DFT results

| crystal | space group | method | cell volume per atom [Å^3/atom] | experiment |
|---|---|---|---|---|
| SnMoS3Te | P3m1 | r2SCAN+D3(BJ) | 23.2 | - |
| LiH | Fm-3m | LDA | 7.6 | volume 8.45 Å³/atom (diffraction) |